{"compound": "β-elemental tin", "system": "uniaxial strain ∥ [110]: -3%", "method": "HSE06", "calculated band gap [eV]": 0.00, "expt.": "unstrained Sn (I41/amd): band gap = 0 eV (a metal, no gap)"}
{"compound": "rhombohedral FeGaLa2O6", "space_group": "R-3, #148", "method": "r2SCAN", "remark": "not the ground state; doubtful", "hole mass (harmonic mean over directions) [m_e]": 1.026}
{"compound": "trigonal SSeTe2Ti2", "space_group": "P3m1, #156", "method": "r2SCAN+D3(BJ)", "remark": "without LO-TO splitting", "top optical phonon [cm⁻¹]": 351}
{"compound": "trigonal AlMo3Ni2", "space_group": "P3m1, #156", "method": "PET-OMat-S (machine-learned potential)", "remark": "without LO-TO splitting", "top optical phonon [cm⁻¹]": 360}
{"compound": "monoclinic Se3Sn2Te5W2", "space_group": "Pm, #6", "method": "optB88-vdW", "volume [Å³ per atom]": 29.7}
{"compound": "AlSb", "space_group": "F-43m", "method": "AFQMC", "bulk modulus [GPa]": 63, "expt.": "bulk modulus = 58 GPa (zincblende)"}
{"compound": "monoclinic Hg2SSe4TeZn4", "space_group": "Cm, #8", "method": "PBEsol", "volume [Å³ per atom]": 24.7}
{"compound": "CsK2Sb", "space_group": "Fm-3m", "method": "r2SCAN", "shear modulus (Hill average) [GPa]": 9.70, "Young's modulus (Hill average) [GPa]": 23.83, "elastic constant C11 [GPa]": 23.81, "elastic constant C12 [GPa]": 10.06, "elastic constant C44 [GPa]": 12.21}
{"compound": "InB3As4", "space_group": "P-4m2", "method": "PBEsol", "energy of formation [eV per atom]": 0.14}
{"compound": "Y2Se3", "space_group": "C2/c", "method": "GW (G0W0 from r2SCAN)", "calculated smallest direct gap [eV]": 2.548}
{"compound": "orthorhombic Ga3InPSb3", "space_group": "Pmm2, #25", "method": "r2SCAN", "lowest optical phonon at the zone centre (negative if imaginary) [cm⁻¹]": 39.66}
{"compound": "cubic CsH6IrSr", "space_group": "F-43m, #216", "system": "with the lattice vectors of CsBaIrH6", "method": "PBEsol", "static permittivity": 18.7}
{"compound": "rhombohedral MgSr4Te5", "space_group": "R-3m, #166", "method": "PBEsol", "elastic constant C13 [GPa]": 27.29, "elastic constant C33 [GPa]": 61.20, "elastic constant C44 [GPa]": 28.45, "Poisson's ratio (Hill average)": 0.266, "longitudinal speed of sound in a polycrystal [km/s]": 3.646, "transverse speed of sound in a polycrystal [km/s]": 2.059}
{"compound": "hexagonal CoSiV", "space_group": "P-62m, #189", "method": "MACE-MPA-0 (machine-learned potential)", "volume [Å³ per atom]": 12.0, "expt.": "CoSiV (Pnma): volume = 12.23 Å³/atom (293 K, diffraction)"}
{"compound": "monoclinic P4Sr3Zn2", "space_group": "C2/m, #12", "method": "PBEsol", "lowest optical phonon at the zone centre (negative if imaginary) [cm⁻¹]": 90.49}
{"compound": "rhombohedral La2NiRh3", "space_group": "R-3m, #166", "method": "r2SCAN", "bulk modulus [GPa]": 137}